formula  symmetry  system  theory  result  observed
LaTeCl  P4/nmm  under uniaxial strain of -1.2% in the [110] direction  r2SCAN meta-GGA  lattice constant a 4.534 Å; lattice constant c 8.343 Å; density 5.848 g/cm³; mean distance to the nearest neighbour 3.124 Å; shortest distance from Cl to its first shell of neighbours 3.029 Å; longest distance from Cl to its first shell of neighbours 3.228 Å  unstrained LaTeCl (P4/nmm): a = 4.517, c = 8.274 Å (X-ray diffraction)
NaLiS₂  P3m1  -0.75% (0001) biaxial strain  DFT (PBEsol)  lattice constant a 4.193 Å; lattice constant c 9.858 Å; density 2.081 g/cm³; mean distance to the nearest neighbour 2.440 Å; shortest distance from Li to its first shell of neighbours 2.632 Å; longest distance from Li to its first shell of neighbours 2.735 Å  -
Ba₃MnVO₇  I4mm  -  PBE+U  lattice constant a 4.038 Å; lattice constant c 21.10 Å  -
PtAu  R-3m  -  DFT (PBEsol)  lattice constant a 2.817 Å; lattice constant c 14.05 Å; density 20.22 g/cm³; mean distance to the nearest neighbour 2.817 Å; shortest distance from Au to its first shell of neighbours 2.817 Å; longest distance from Au to its first shell of neighbours 2.851 Å  -